1. BiInSe₃ (bismuth indium selenide) (R3m): HSE06 theoretical band gap 1.05 eV [experimental value: BiInSe3 (alloy, R-3m): band gap = 0.85 eV (film, optical)]
2. Ta2CSe2 (P3m1): vdW-DF-cx density 10.48 g/cm³, energy above competing phases -90 meV/atom, states at Fermi level 0.02 per eV per atom